We ran HSE06 on monoclinic Cd<sub>3</sub>HgZn<sub>2</sub>TeSe<sub>5</sub> (space group Cm, monoclinic) and found that its calculated band gap is 1.17 eV.

Experiment gives unstrained Ta2AlC (211 MAX phase, P63/mmc) a band gap of 0 eV (a metal, no gap). We ran r2SCAN on 211 MAX phase Ta<sub>2</sub>AlC ((11-20) plane strained biaxially by -1%) and found that its calculated band gap is 0.00 eV.

Experiment gives ZrO2 (phase not stated) a band gap of 5.8 eV (indirect). We ran r2SCAN on anatase-type ZrO<sub>2</sub> and found that its calculated band gap is 4.49 eV.

When trigonal MgAl<sub>2</sub>Ge<sub>2</sub> (magnesium aluminum germanide) (space group P-3m1, trigonal) is calculated with PBEsol, the calculated band gap is 0.00 eV.

When monoclinic Mg<sub>2</sub>Nb<sub>2</sub>IBr<sub>7</sub> (space group Cm, monoclinic) is calculated with r2SCAN, the calculated band gap is 0.00 eV.

When orthorhombic VCr<sub>3</sub>B<sub>2</sub> (vanadium chromium boride) (space group Fmm2, orthorhombic) (+1.6% uniaxial deformation along [001]) is calculated with HSE06, the calculated band gap is 0.00 eV.

We ran TASK on LaSc2Al3N6 (space group P3m1) and found that its calculated band gap is 0.00 eV.

In experiments on Ga0.25Al0.75N (alloy, wurtzite, P63mc), the band gap is 5.25 eV (film, 300 K, deep-UV photoluminescence). When trigonal ordered Ga<sub>0.25</sub>Al<sub>0.75</sub>N (space group P3m1, trigonal) (+1.2% uniaxial deformation along [0001]) is calculated with DD-r2SCANH, the calculated band gap is 5.34 eV.

We ran LDA on rhombohedral ordered Al<sub>0.5</sub>Ga<sub>0.5</sub>N (space group R3m, rhombohedral) ((0001) plane strained biaxially by -1.6%) and found that its calculated band gap is 2.83 eV.

When monoclinic SnSi<sub>4</sub>O<sub>9</sub> (space group C2, monoclinic) is calculated with HSE06, the calculated band gap is 4.54 eV.

We ran LDA+SOC on Hf2RuRh (space group P4/mmm) and found that its calculated band gap is 0.00 eV.

Experimentally, BaZrO3 (perovskite, Pm-3m) has a band gap of 5.0 eV (powder, optical spectroscopy). When BaZrO3 (space group I4/mcm) is calculated with HSE06, the calculated band gap is 4.85 eV.

When tetragonal BaCu<sub>2</sub>As<sub>2</sub> (barium copper arsenide) (space group P4/nmm, tetragonal) (under +1.2% shear between [001] and [100]) is calculated with HSE03, the calculated band gap is 0.00 eV.

When cubic Ra<sub>2</sub>YAsO<sub>6</sub> (space group Fm-3m, cubic) is calculated with DSH, the calculated band gap is 6.51 eV.

When NiC2N2SeS (space group Cm) is calculated with BEEF-vdW, the calculated band gap is 0.51 eV.

We ran HSE06 on GaSbO4 (space group P2/c) and found that its calculated band gap is 3.41 eV.